DFT-HSE06 gives MgSc2O (R-3m, No. 166) an average DOS within approximately ±0.2 eV of the Fermi level of 0.444 states/eV per atom, an average electron speed at the Fermi level of 3.922 10⁵ m/s, an arithmetic mean of the Voigt and Reuss shear moduli of 47.45 GPa, a Young's modulus (Voigt–Reuss–Hill average) of 119.4 GPa, a second-order elastic constant C11 of 185.6 GPa and a second-order elastic constant C12 of 37.00 GPa. DFT-PBEsol gives InAl2Sb3 (Imm2, No. 44) (remark: without LO-TO splitting) a highest Γ-point phonon frequency of 306 cm⁻¹. PBEsol+D3(BJ) predicts that B3 MgSe has a volume per atom of 25.3 Å3/atom. SevenNet-l3i5 (machine-learned potential) predicts that Ti2W2CN (I-4m2) has a heat of formation of -0.64 eV/atom. PET-OMat-S (machine-learned potential) gives Ca3AgIn2 (P4/mmm) a volume per atom of 27.8 Å3/atom. BEEF-vdW predicts that Zr5TiZn2In4 (I4/mmm) has a heat of formation of -0.24 eV/atom. DFT-PBEsol gives Cu2O3 (Fdd2, No. 43) (remark: without LO-TO splitting) a highest Γ-point phonon frequency of 625 cm⁻¹. ωB97X predicts that Ba2Y2O5 (C2/m, No. 12) has a calculated lowest direct bandgap of 9.432 eV. DFT-r2SCAN gives Hg4Se2STe (Pm, No. 6) a cell length a of 7.205 Å, a length of lattice vector b of 4.389 Å, a c lattice constant of 7.612 Å, a crystallographic density Dx of 7.727 g cm⁻³, a ⟨dNN⟩ of 2.637 Å and a conventional-cell β of 90.01 deg. DFT-HSE06 gives MnFeSi8 (Cmmm, No. 65) a magnetization M of 0.23 μ_B/atom. DFT-PBEsol predicts that 15R-ZnS (+1.2% uniaxial strain along [11-20]) has a calculated energy band gap of 2.10 eV. In experiments on ZnS (phase not stated), the band gap is 3.8 eV (n-type). PET-OMat-S (machine-learned potential) predicts that CrNbWN3 (P3m1) (remark: not the ground state) has a lowest optical phonon frequency at Γ (imaginary shown as negative) of 32.58 cm⁻¹. DFT (LDA) gives Cd4MgZnSe5Te (Cm, No. 8) (remark: doubtful: it includes the strain energy of another functional's geometry) an energy relative to the composition-weighted average of Cd4Zn2Se5Te and Cd4Mg2Se5Te in their Cm forms of 10.05 meV atom⁻¹. HSE06+D3(BJ) predicts that Ta2Se (P4/nmm) (-2.4% uniaxial strain along [110]) has a calculated energy band gap of 0.00 eV. When unstrained Ta2Se (P4/nmm) is measured, the band gap is 0 eV (a metal, no gap). GAM gives La4P3Se (I4/mmm) (on the lattice of Y4P3Se) an average DOS within approximately ±0.2 eV of the Fermi level of 0.269 states/eV per atom. DFT-PBEsol gives ZnIn2HfO6 (R3) (remark: without LO-TO splitting) a highest Γ-point phonon frequency of 654 cm⁻¹. DFT-PBEsol predicts that Sc2InGaN4 (R3m) (+0.8% uniaxial strain along [0001]) has an E_strained − E_unstrained of 0.737 meV atom⁻¹ and a uniaxial tensile stress (negative in compression) of 2.966 GPa. DFT-PBEsol predicts that TiW3S5Te3 (P3m1, No. 156) has an average DOS within approximately ±0.4 eV of the Fermi level of 0.281 states/eV per atom. DFT-PBEsol predicts that LiCd2AlO4 (I-42m, No. 121) has a volume per atom of 13.0 Å3/atom. DFT (LDA) gives H4PbNCl3 (R3, No. 146) (+1.12% shear strain between [1-100] and [0001]) a calculated lowest direct bandgap of 2.719 eV. DFT-r2SCAN predicts that Ca4AsPF2 (Pmm2, No. 25) has a volume per atom of 21.7 Å3/atom. DFT-r2SCAN predicts that TiPt6Pd (P4/mmm, No. 123) (-2% biaxial strain in the (001) plane) has an out-of-plane strain normal to (001) of 2.403 %. SCAN0 gives tetragonal BaO2 (-1.5% uniaxial strain along [110]) a calculated energy band gap of 4.84 eV. DFT-r2SCAN predicts that BaRuPb2O6 (R-3, No. 148) (on the lattice of CaRuPb2O6) (remark: without LO-TO splitting) has a highest Γ-point phonon frequency of 747 cm⁻¹. PET-OMat-S (machine-learned potential) gives InBSb2 (P-4m2, No. 115) (+2% uniaxial strain along [100]) an E_strained − E_unstrained of 1.814 meV atom⁻¹ and a uniaxial tensile stress (negative in compression) of 1.169 GPa. DFT-PBEsol gives Ru3Ge2 (P-3m1, No. 164) a heat of formation of 0.04 eV/atom. HSE06+D3 gives GaBrI2 (P-1) (at 8 GPa) a volume per atom of 27.8 Å3/atom. DFT-HSE06 gives K6Ag2IBr3 (C2, No. 5) a volume per atom of 41.1 Å3/atom. DFT-PBEsol gives Ga4AlAs4N (P1, No. 1) (remark: doubtful) an ε∞ (isotropic average) of 12.69 and a n_avg (long-wavelength limit, mean over directions) of 3.562. vdW-DF3-opt2 gives Zr2PdSb3 (P-4m2, No. 115) an average DOS within approximately ±0.2 eV of the Fermi level of 0.536 states/eV per atom. DFT-PBEsol predicts that YSc2AlN4 (R-3m) (at 3 GPa) has a volume per atom of 11.1 Å3/atom. DFT-HSE06 gives In2GaN3 (P3m1) a calculated energy band gap of 0.97 eV.